First-principles data

We ran HSE on a Sc₂Te₃(011) slab (space group Immm) (top layer Te, then Sc, Te and Sc, from the bulk band edges) and found that its electron affinity χ is 4.59 eV. We ran r²SCAN on the (100) surface of D03 Ta3W (space group Fm-3m) (ending in 2 Ta over TaW and, on the other side, ending in TaW over 2 Ta) and found that its surface energy averaged over both terminations is 3.16 J/m2 and its mean direction-averaged surface stress (tensile positive) is 0.6 N/m. We ran r²SCAN on a neutral C vacancy in CdCN2 (space group R-3m) (C-rich) and found that its ΔE_f without atomic relaxation is 8.01 eV and its change in net magnetic moment is 2 μB. When V_Cl⁰ in tetragonal LaOCl (space group P4/nmm) (Cl-rich) is calculated with r²SCAN, the formation enthalpy is 4.65 eV. When ScGdCl₆ (space group C2) is calculated with r2SCAN+rVV10, the E_exf is 10.0 meV Å⁻², the energy per atom required to isolate a layer from the bulk is 48 meV per atom, the ionisation energy of the monolayer is 8.56 eV and the 1L electron affinity is 4.24 eV. We ran r2SCAN with HSE06 band edges on Ni on Co's site in 2H-AgCoO2 (space group P63/mmc) (in the growth that favours it most) and found that its energy of formation for net charge +1 with the electron chemical potential at the VBM is -1.05 eV, its energy of formation for net charge 0 with the electron chemical potential at the VBM is 0.29 eV and its energy of formation for net charge -1 with the electron chemical potential at the VBM is 2.06 eV. When V_Sn in SnZnAg₂S₄ (space group I4̄2m) is calculated with r2SCAN with HSE06 band edges (remark: further charges may be stable), the no-phonon line energy for electron trapping by the defect in charge state 0 is 0.82 eV, the reorganisation energy λ for electron capture by a centre of charge 0 is 0.74 eV, the mean phonon energy of the q → q − 1 electron-capture transition with q = 0 is 14 meV and the configuration-coordinate crossing-point barrier for electron capture by the 0 charge state is 0.00 eV. We ran r2SCAN+rVV10 with HSE06 band edges on Cl_O in C₂H₅NaO₆P₂Zn (space group P2₁/c) (site 4e at 0.38 0.54 0.08) and found that its E_ZPL (hole capture, initial charge -1) is 3.63 eV, its reorganization energy for hole capture by the q = -1 defect is 1.44 eV, its average vibrational quantum for hole capture by a center of charge -1 is 72 meV, its ΔE_b (classical, nonradiative hole capture, q = -1) is 0.83 eV, its E_em (radiative h⁺ capture, initial charge -1) is 2.19 eV and its emission linewidth at 300 K for hole capture by the -1 charge state is 0.81 eV. We ran r²SCAN on an InCuNiHf(100) slab (space group F4̄3m) (top layer HfIn, then NiCu) and found that its work function Φ is 4.11 eV. When Mg_Cu in ZnCuAgSiTe₄ (space group I4̄) (in the growth that favours it most) is calculated with r2SCAN+rVV10 with HSE06 band edges (remark: further charges may be stable), the defect formation energy E^f for a mid-gap Fermi level is 0.89 eV. When Ni_Mo in MoSeS (space group P3̄m1) (in the growth that favours it most) is calculated with r2SCAN+rVV10 with HSE06 band edges (remark: further charges may be stable), the defect formation energy E^f for a mid-gap Fermi level is 2.67 eV. We ran r2SCAN with HSE06 band edges on F on O's site in Li2Mg2P3O9N (space group P213) (site 12b at 0.01 0.89 0.21, in equilibrium with the phases into which the crystal would decompose) and found that its defect formation energy E^f for a mid-gap Fermi level is 1.35 eV. When V_S in Cd₃HgS₄ (space group P4̄3m) is calculated with HSE, the transition level ε(2+/0) measured from the VBM is 1.17 eV and the transition level ε(2+/0) measured down from the CBM is 0.50 eV. When the V_Si–V_Si complex in 4H-SiC is calculated with HSE (remark: v_Si–v_Si(-2) can rearrange into a lower defect; v_Si–v_Si(-3) can rearrange into a lower defect; the host may rearrange around v_Si–v_Si(-3)), the transition level ε(2-/3-) measured from the VBM is 2.60 eV and the transition level ε(2-/3-) measured down from the CBM is 0.54 eV. We ran r²SCAN on the (111) surface plane of ceria (CeO₂) (space group Fm3̄m) (top layer O, then Ce, from the bulk band edges) and found that its ionization potential is 6.64 eV. In the lab, CeO2 (Fm-3m) shows an ionisation energy of 7.7 eV (film, (111) face, photoelectron spectroscopy). We ran r²SCAN on the dilute limit of Mg doping in dhcp La (remark: it replaces La) and found that its enthalpy of solution from the pure element is -0.15 eV, its heat of solution ΔH_sol at the solubility limit is 0.17 eV and its solute-induced volume change is -17.2 Å³ per solute atom. We ran HSE on the F_O–V_O complex in ZrSiO₄ (space group I4₁/amd) (remark: the host may rearrange around F_O(-1)) and found that its E_b for (F_O–V_O)⁻ from F_O⁻ + V_O⁰ (energy cost of separating the pair) is 0.38 eV and its E_b for (F_O–V_O)²⁻ from F_O⁻ + V_O⁻ (energy cost of separating the pair) is 0.50 eV. We ran r2SCAN with HSE06 band edges on Er_Si in zinc-blende GeSi and found that its non-4f unpaired-electron count for net charge +1 is 0.00, its non-4f unpaired-electron count for net charge 0 is 1 and its non-4f unpaired-electron count for net charge -1 is 0.00. We ran r2SCAN+rVV10 on a C₈H₁₄N₂O₉Sr(110) slab (space group C2/c) (top layer a half layer of O, then HN, from the bulk band edges) and found that its electron affinity χ is 1.82 eV. We ran r2SCAN+rVV10 on electron self-trapping in In₂AgAsS₂ (space group I4̄m2) (remark: no self-trapped carrier was found) and found that its polaron binding energy is 0.00 eV. When Mn2Sc2O7 (space group Fd-3m) is calculated with r2SCAN+U, the formation energy is -2.83 eV atom⁻¹. When 2H-CuInO2 (space group P63/mmc) is calculated with r2SCAN with HSE06 band edges, the p-type pinning level above the valence band edge is -0.35 eV and the n-type Fermi-level limit below the conduction band edge is -0.21 eV. When a Cu₃Ca₂Si(010) slab (space group Cm) (top layer Cu3Ca2Si, then Cu3Ca2Si) is calculated with r²SCAN, the average surface stress (f_xx + f_yy)/2 (positive in tension) is 1.3 N/m. We ran r2SCAN with HSE06 band edges on O_P in Ga₅P₃Se₃ (space group Pmm2) (site 1c at 0.5 0 0.75) (remark: further charges may be stable) and found that its number of unpaired electrons in the 0 charge state is 1 and its number of unpaired electrons in the -1 charge state is 0.00. We ran r2SCAN with HSE06 band edges on Pt_Mg in double perovskite PtMgLa₂O₆ and found that its transition level ε(2+/+) measured from the VBM is 1.88 eV, its transition level ε(2+/+) measured down from the CBM is 2.02 eV, its transition level ε(+/0) measured from the VBM is 2.12 eV, its transition level ε(+/0) measured down from the CBM is 1.78 eV, its transition level ε(0/2-) measured from the VBM is 2.75 eV and its transition level ε(0/2-) measured down from the CBM is 1.15 eV. When a HgK₂O₂(101) slab (space group I4/mmm) (top layer K, then O, from the bulk band edges) is calculated with HSE, the electron affinity χ is 0.71 eV. We ran r²SCAN on V_Ir⁰ in Ir₁₂Ba₇B₁₂ (space group R3̄m) (site 18h at 0.13 0.87 0.14, Ir-rich) and found that its ΔE_f without atomic relaxation is 3.20 eV and its change in net magnetic moment is 0.0 μB. When the (010) surface of Ta7Mo (space group C2/m) (ending in Ta7Mo over Ta7Mo) is calculated with r²SCAN, the work function Φ is 4.80 eV. When a NaEu(C₂O₄)(SO₃)·3H₂O(110) slab (space group P1̄) (top layer O (out of OH₂), then H, OS, O, 2 H (out of OH₂) and H) is calculated with r2SCAN+rVV10, the sphere-integrated magnetisation of the outermost europium atoms is 6.24 μB. When Al_Zn in Zn₂BaO₃ (space group Immm) is calculated with DD-RSH-CAM, the transition level ε(+/0) measured from the VBM is 4.41 eV and the transition level ε(+/0) measured down from the CBM is 0.00 eV. We ran r2SCAN+rVV10 with HSE06 band edges on H vacancy in C4H6N7NaO2 (space group P21/c) (site 4e at 0.49 0.59 0.25) and found that its E_ZPL (hole capture, initial charge 0) is 2.76 eV, its reorganization energy for hole capture by the q = 0 defect is 2.08 eV, its average vibrational quantum for hole capture by a center of charge 0 is 99 meV, its lower bound on the Huang–Rhys factor S for hole capture in charge state 0 is 21.0 and its ΔE_b (classical, nonradiative hole capture, q = 0) is 0.06 eV. When RhSiTe₃ (space group R3̄) is calculated with HSE, the calculated single-layer band gap is 1.24 eV.